Calculated properties

SnS2, isolated sheet by LDA → ionization potential 6.80 eV
InAl2P3 (space group No. 44), (1 0 0) slab, 8.0 Å slab by PBE → ionization potential 5.62 eV
cubic InN, (1 1 0) slab, 7.1 Å slab by PBE+D3(BJ) → ionization potential 5.26 eV
ScInO3 (space group No. 148), (0001) slab, 9.6 Å slab by LDA → ionization potential 6.79 eV
GaAl2P3 (space group No. 44), (0 1 0) slab, 17.4 Å slab by PBEsol → ionization potential 5.54 eV
ordered CdI1.5Cl0.5 (space group No. 166), isolated sheet, number of layers: 2 by optB86b-vdW → ionization potential 6.43 eV
Sn2CGe (space group No. 156), (11-20) slab, 7.9 Å slab by SCAN → ionization potential 4.61 eV
ordered InSe0.5S0.5 (space group No. 160), isolated sheet, number of layers: 3 by PBE (remark: doubtful) → ionization potential 5.95 eV
TlInS2-II (space group R-3m), (11-20) surface, 7.7 Å film by PBE → ionization potential 5.48 eV
zinc-blende ZnTe, (1 1 0) slab, 13.0 Å slab by PBEsol → ionization potential 5.14 eV [experimental value: ionisation energy 5.76 eV ((110) face)]
InS (space group No. 194), isolated sheet, number of layers: 2 by r²SCAN → ionization potential 6.39 eV
GeSi2N4 (space group No. 11), (0 1 0) slab, 4.4 Å slab by PBE → ionization potential 5.89 eV
rock-salt AlN, (1 1 0) slab, 11.5 Å slab by PBEsol → ionization potential 4.59 eV [experimental value: AlN (P63mc): ionisation energy 9.5 eV (air-exposed epitaxial film, unchanged after sputter and anneal, synchrotron ARUPS)]
Ag2S (space group No. 63), (0 1 0) slab, 10.4 Å slab by r²SCAN → ionization potential 6.08 eV
ordered BiSbSe1.5S1.5 (space group No. 8), isolated sheet, 1L nanosheet by PBE+D4 (remark: doubtful) → ionization potential 5.91 eV
chalcopyrite LiInTe2 (space group No. 122), (1 1 0) slab, 6.9 Å slab by HSE06@PBE → ionization potential 5.97 eV